DFT results

Task: estimate the r2SCAN+rVV10 result for InO8P2Y in I-4m2, tetragonal.
Answer: energy of formation -2.8 eV per atom

Task: estimate the r2SCAN+rVV10 result for LiY2Zn16 in R3m, rhombohedral.
Answer: elongation of the equilibrium shape 1, flatness of the equilibrium shape 1.04, share of the equilibrium shape on its main form of face 28 %, mean surface energy of the equilibrium shape 1.42 J/m², formation energy of a 5 nm particle -0.122 eV per atom and sphericity of the equilibrium shape 0.97

Q: What does r2SCAN+rVV10 give for Ba2BiFeS5 in Pnma, orthorhombic?
A: The energy of formation is -1.5 eV per atom.

Task: estimate the r2SCAN+rVV10 result for Cs2LiSbCl6 in Fm-3m.
Answer: density 3.57 g/cm³, energy above competing phases -3 meV/atom and cohesive energy 3.23 eV/atom

Q: What does r²SCAN give for As2Se5 in Fdd2?
A: The net moment is 0.0 μB per atom.

Q: What does r²SCAN give for the (001) surface plane of O4SbSm in P21/c, monoclinic?
A: The surface energy is 1.4 J/m².

Q: What does HSE06 give for O9Te2V2 in Fdd2, orthorhombic?
A: The calculated band gap is 3.5 eV.
Measurements on it find an optical gap of 2.0 eV (roughly, from the cutoff near 620 nm, at an unstated temperature, by optical transmission, on a single crystal).

Task: estimate the r²SCAN result for the (3-1-21) surface of Fe12Rh in R-3.
Answer: surface energy 2.5 J/m²

Q: What does HSE06 give for O5PbTi2 in Pmmn, orthorhombic?
A: The calculated least direct gap is 3.98 eV.

Q: What does r2SCAN+rVV10 give for BiCdClS2 in Pnma, orthorhombic?
A: The energy of formation is -0.8 eV per atom.

Task: estimate the rev-vdW-DF2 result for IrTe2 in P-3m1, trigonal (along: 0 0 1).
Answer: ideal tensile strength 3.6 GPa and tensile strain at the peak stress 16 %

Task: estimate the r²SCAN result for the (11-22) surface plane of Ge3Sc5 in P63/mcm, hexagonal.
Answer: surface energy 1.4 J/m²

Task: estimate the RPBE result for the (0001) surface of 1T-TiS2 in P-3m1 (remark: on (0001), nearest to S).
Answer: barrier to splitting gaseous H2 in RPBE 2.05 eV, transition-state energy for splitting H2 in RPBE 2.05 eV and energy of H2's fragments side by side in RPBE 1.43 eV

Q: What does r²SCAN give for AlBBe in F-43m, cubic?
A: The energy of formation is -0.1 eV per atom.

Q: What does HSE06 give for alpha-O2Te (spin-restricted)?
A: The calculated band gap is 4.2 eV.
When O2Te (P41212) is measured, the band gap is 3.58 eV (powder, 295 K, diffuse reflectance).

Q: What does HSE06 give for Ba2O6TeZn in Fm-3m, cubic?
A: The calculated least direct gap is 2.76 eV, the calculated band gap with spin-orbit coupling is 2.75 eV, the density is 6.94 g/cm³ and the energy above competing phases is -25 meV/atom.
In the lab, Ba2O6TeZn (12-layer polytype, R-3m) shows a band gap of 3.52 eV (powder, UV-visible absorption).

Task: estimate the r²SCAN result for the (113) surface plane of BiPd6Zr in P4/mmm, tetragonal.
Answer: work function 4.5 eV

Q: What does r²SCAN give for the (131) surface of TiGeSi in Cmcm?
A: The surface energy is 1.2 J/m².

Task: estimate the r²SCAN result for Ga3RhY3 in C2/m, monoclinic.
Answer: shear modulus 44 GPa and Young's modulus 113 GPa

Task: estimate the r²SCAN result for CuInLa in P-62m, hexagonal.
Answer: bulk modulus 67 GPa

Task: estimate the r²SCAN result for CoCu3Ga6 in P3m1.
Answer: density 7.74 g/cm³, energy above competing phases 18 meV/atom, cohesive energy 3.47 eV/atom and states at Fermi level 0.23 per eV per atom

Task: estimate the the study of a defect (r2SCAN, against HSE06's band edges) result for a hydrogen interstitial (H_i) in Ba2O5Y2 in C2/m, monoclinic.
Answer: defect's formation energy in mid-gap, under the growth that favours it 0.50 eV

Q: What does r2SCAN+rVV10 give for the (112) surface of In4Sb3Se in I-42m?
A: The surface energy is 0.4 J/m².

Task: estimate the r²SCAN result for the (120) surface plane of O19Sc20 in I4/m, tetragonal.
Answer: adsorption energy of whole H2 in r2SCAN -0.22 eV